r2SCAN+D3(BJ) run on Cu2GeO6Sn (Pmm2) (remark: not the ground state; doubtful: two programs disagree under rVV10) finished: b = 7.844 Å
BLYP run on CdS (P3_121) (remark: without LO-TO splitting) finished: highest-frequency Γ mode without LO–TO splitting = 280 cm⁻¹ [measured: CdS (F-43m): highest zone-centre phonon 246 cm⁻¹ (film, 4.1 nm, 100 K, in situ resonant Raman)]